hexagonal La(OH)$_3$ (space group P6$_3$/m) by r2SCAN => square root of the per-axis mean-square displacement (MSD) of La at 0 K 0.035 angstrom, square root of the per-axis mean-square displacement (MSD) of O at 0 K 0.067 angstrom, square root of the per-axis mean-square displacement (MSD) of H at 0 K 0.164 angstrom
rhombohedral Bi$_2$Se$_3$ (space group R-3m) by r2SCAN+rVV10 => average linear thermal expansion coefficient at 300 K 14.5 ppm/K, average linear CTE (300–1000 K) 14.7 ppm/K, average Gruneisen parameter at 300 K 0.94, thermal pressure coefficient at 300 K 1.3 MPa/K, ΔV$_{ZP}$/V$_{static}$ 0.30 % of volume, V(300 K) 29.49 Å³/atom; vs observed: linear thermal expansion coefficient = 13.67 10⁻⁶/K (at 270 K, by x-ray diffraction, on a powder), Grüneisen parameter = 1.4, volume = 28.38 Å³/atom (diffraction)
LaPS (space group Pnma), evaluated at temperature T = 300 K by r2SCAN (remark: metallic, and in good metals electrons carry most of the heat; the lattice part leaves out scattering by electrons, so may be too high) => lattice thermal conductivity 6.7 W/(m K), isotopically pure lattice thermal conductivity 6.7 W/(m K), lattice thermal conductivity at a grain size of 100 nm 4.7 W/(m K), lattice heat diffusivity 4.0 mm²/s, constant-volume volumetric heat capacity ρc_v 1.67 MJ/(m³ K), heat-capacity-weighted anharmonic linewidth-to-frequency ratio in percent 1.2
La$_6$O$_8$Se (space group R-3) by r2SCAN (remark: without LO-TO splitting) => highest optical phonon frequency at Γ 474 cm-1
chalcopyrite BeSiAs2 (space group I-42d), at 600 K by r2SCAN => κ$_L$ along a 49 W/(m K), phonon thermal conductivity along b 49 W/(m K), κ$_L$,c 49 W/(m K)
Ga$_2$Te$_2$S (space group Cc) by r2SCAN+rVV10 => vibrational free energy at 50 K 28 meV per atom, vibrational free energy at 100 K 22 meV per atom, vibrational free energy at 200 K -1 meV per atom, vibrational free energy at 298 K -36 meV per atom, vibrational free energy at 600 K -185 meV per atom, vibrational free energy at 1000 K -441 meV per atom
HfTiO4 (space group P1) by r2SCAN => refractive index n for polarisation along θ = 88° from z, φ = 91° from x 2.224, refractive index n for polarisation along θ = 16° from z, φ = −172° from x 2.351, refractive index n for polarisation along θ = 74° from z, φ = 0° from x 2.369
LaIr$_2$B$_2$ (space group Fddd) by r2SCAN => pressure dependence ∂ν$_i$/∂P of the highest-frequency vibration 6.8 cm-1/GPa, Grüneisen parameter of the highest-frequency mode 1.69, minimum Grüneisen coefficient of vibrational modes with wavenumbers of at least 50 cm-1 0.66, elastic bulk modulus 196 GPa